{"compound": "Mg2LiCuV2O8", "space_group": "No. 38", "method": "r2SCAN+D3(BJ)-ATM", "calculated band gap [eV]": 1.42}
{"compound": "Cu2In4SbPTe4", "space_group": "No. 21", "method": "HSE06", "calculated band gap [eV]": 0.72}
{"compound": "Ag2ZnGa", "space_group": "Fmmm", "method": "r²SCAN", "calculated band gap [eV]": 0.00}
{"compound": "ordered ReS0.5Se1.5", "space_group": "No. 164", "method": "rVV10", "calculated band gap [eV]": 0.00}
{"compound": "CaPdN", "space_group": "P42/mmc", "system": "on the lattice of CaNiN", "method": "HSE06", "calculated band gap [eV]": 0.00}
{"compound": "corundum V2O3", "space_group": "R-3c", "system": "-2% biaxial strain in the (11-20) plane", "experimental value": "unstrained V2O3 (C2/c): band gap 0.6 eV (at an unstated temperature)", "method": "HSE06", "remark": "doubtful: it relaxed to a cell whose proportions differ from the given one's by over 8%", "calculated band gap [eV]": 1.14}
{"compound": "InGa3PSb3", "space_group": "Pmm2", "method": "M08-HX", "remark": "doubtful", "calculated band gap [eV]": 2.65}
{"compound": "Ag2In2Se3Te", "space_group": "C2", "method": "DD-PBE0", "calculated band gap [eV]": 0.72}
{"compound": "Y3RhZn2", "space_group": "No. 123", "method": "HSE06", "calculated band gap [eV]": 0.00}
{"compound": "Sc2SiO5 (scandium oxyorthosilicate)", "space_group": "No. 141", "method": "GW (G0W0@PBEsol)", "calculated band gap [eV]": 5.27}
{"compound": "ordered Mg0.2Zn0.8Se0.2Te0.8", "space_group": "No. 160", "system": "at 2 GPa", "method": "OFR2", "calculated band gap [eV]": 1.07}
{"compound": "Fr4ZnAs2", "space_group": "No. 166", "method": "PBEsol", "calculated band gap [eV]": 0.23}
{"compound": "Mn2RhB2", "space_group": "Cmmm", "system": "+4.5% shear strain between [010] and [001]", "method": "HSE12s", "calculated band gap [eV]": 0.00}
{"compound": "MgInAlO4", "space_group": "No. 160", "system": "+2% strain applied along the [0001] axis", "method": "vdW-DF-cx", "calculated band gap [eV]": 2.61}
{"compound": "MgSiO3 (magnesium metasilicate)", "space_group": "No. 155", "experimental value": "MgSiO3 (enstatite, Pbca): band gap 8.8 eV (300 K, normal-incidence specular reflectance)", "method": "HSEsol", "calculated band gap [eV]": 7.12}
{"compound": "ordered Mg0.5Zn0.5S0.5Se0.5", "space_group": "No. 160", "system": "(10-10) plane strained biaxially by -1.5%", "method": "PBEsol", "calculated band gap [eV]": 1.53}
{"compound": "ordered In0.5Al0.5S", "space_group": "No. 15", "system": "fixed InAlSe2 cell", "method": "HSE06", "calculated band gap [eV]": 1.26}
{"compound": "NbMo2Al", "space_group": "No. 40", "method": "HSE06", "calculated band gap [eV]": 0.00}
{"compound": "Al2Ga2N2AsSb", "space_group": "No. 25", "method": "HSE06", "calculated band gap [eV]": 0.00}
{"compound": "Cr3C", "space_group": "Immm", "method": "HSE06", "calculated band gap [eV]": 0.00}
{"compound": "ZrAg5", "space_group": "No. 189", "method": "HSE06", "calculated band gap [eV]": 0.00}
{"compound": "RhCu2Mg3", "space_group": "No. 123", "method": "MS-B86bl", "calculated band gap [eV]": 0.00}
{"compound": "Ti2SnS6", "space_group": "No. 164", "method": "M06-SX", "calculated band gap [eV]": 1.28}
{"compound": "TaTiN2", "space_group": "No. 31", "system": "fixed TaWN2 cell", "method": "HSE06", "calculated band gap [eV]": 0.00}
{"compound": "ordered In0.5Al0.5Sb0.25As0.75", "space_group": "No. 115", "method": "PBEsol+D3(BJ)-ATM", "calculated band gap [eV]": 0.43}
{"compound": "InAl2BP4", "space_group": "R3m", "system": "at 8 GPa", "method": "sX-LDA", "calculated band gap [eV]": 0.29}
{"compound": "HgGa4As4S", "space_group": "No. 160", "method": "rVV10", "remark": "doubtful: the gap is so narrow that the bands may be crossed or inverted", "calculated band gap [eV]": 0.08}
{"compound": "Ni5AsTe2", "space_group": "No. 139", "method": "HISS", "calculated band gap [eV]": 0.00}
{"compound": "MgLuAu2Zn2", "space_group": "P-3m1", "system": "on the lattice of MgLaAu2Zn2", "method": "HSE06", "calculated band gap [eV]": 0.00}
{"compound": "RhPtZnCd", "space_group": "No. 47", "system": "fixed RhPtZnIn cell", "method": "HSE06", "calculated band gap [eV]": 0.00}
{"compound": "MgZn4S3Se2", "space_group": "R3m", "method": "HSE06", "calculated band gap [eV]": 2.62}
{"compound": "CuSi2P3", "space_group": "No. 44", "system": "under biaxial strain of -3% in the (100) plane, other dimensions fixed", "method": "revPBE0", "calculated band gap [eV]": 0.80}